First-principles data

Cu2Sb-type manganese aluminum germanide, uniaxial strain ε = -0.5% along [100]
functional: r2SCAN
calculated band gap: 0.00 eV
experiment: unstrained MnAlGe (P4/nmm): band gap = 0 eV (metallic, no gap)

In₆Ag₂Ga (space group P3̄m1)
functional: AM05
calculated band gap: 0.00 eV

C10H6As4O4 (space group Fmmm), +1.2% biaxial strain in the (001) plane
functional: r2SCAN+D3(BJ)
calculated band gap: 0.00 eV

ordered Si₀.₅Sn₀.₅ (space group P3m1)
functional: r2SCAN
calculated band gap: 0.62 eV

LiTiSn₂O₆ (space group I4/m)
functional: MS2
calculated band gap: 0.00 eV

SrCa₂MoN₄ (space group Pmn2₁)
functional: vdW-DF-cx
calculated band gap: 2.66 eV

Co₃Ni₂ (space group P4/mmm), (110) biaxial strain, ε = +0.75%
functional: PBEsol
calculated band gap: 0.00 eV

BaCu₂TiS₄ (space group I222)
functional: sX-LDA
calculated band gap: 1.88 eV

Sr4Te3 (space group R-3m), -2.4% uniaxial strain along [1-100], other dimensions held
functional: HSE12
calculated band gap: 0.00 eV

Pd₅AuAgIn₅ (space group Cm), in the Ni₅AuAgIn₅ lattice
functional: PBEsol
calculated band gap: 0.00 eV

La₂Cu₃Al₄Ge (space group P4̄m2)
functional: mBEEF
calculated band gap: 0.00 eV

ordered SnPbS₀.₅Se₁.₅ (space group P3m1)
functional: evGW0@r2SCAN
calculated band gap: 1.25 eV

Hf₃Mn₂Pd (space group P4/mmm)
functional: AM05
calculated band gap: 0.00 eV

CoGe₂ (cobalt digermanide) (space group Cmce), (100) biaxial strain, ε = +4.5%
functional: PBEsol
calculated band gap: 0.00 eV
experiment: unstrained CoGe2 (phase not stated): band gap = 0 eV (metallic, no gap)

AuPd2CuSn2 (space group P3m1), +0.5% uniaxial strain along [1-100]
functional: HSE06
calculated band gap: 0.00 eV

BaAgNiAl₅ (space group C2/m), uniaxial strain ε = -1.5% along [010]
functional: optPBE-vdW
calculated band gap: 0.00 eV

BaCdTiSe4 (space group P21/m), +1% biaxial strain in the (100) plane
functional: GLLB-SC
calculated band gap: 2.49 eV

Zr₂WTiTe₈ (space group C2/m)
functional: r2SCAN+rVV10
calculated band gap: 0.00 eV

Fe₂PtCo₂NiGa₂ (space group P4̄m2)
functional: AM05+SOC
calculated band gap: 0.00 eV

In3Al3As4P2 (space group Cm)
functional: mBEEF
calculated band gap: 1.42 eV

Sr₂MgNbO₆ (space group C2/m)
functional: HSE06
calculated band gap: 0.00 eV

BaGaGeF (space group P4/nmm)
functional: SG4
calculated band gap: 0.00 eV

Sr₂CrTaO₆ (space group P4/mbm), FM ordering
functional: WC
calculated band gap: 0.00 eV

ordered Y₂Hf₀.₅Zr₁.₅O₇ (space group R3̄m), (0001) biaxial strain, ε = +3%
functional: vdW-DF-cx
calculated band gap: 2.97 eV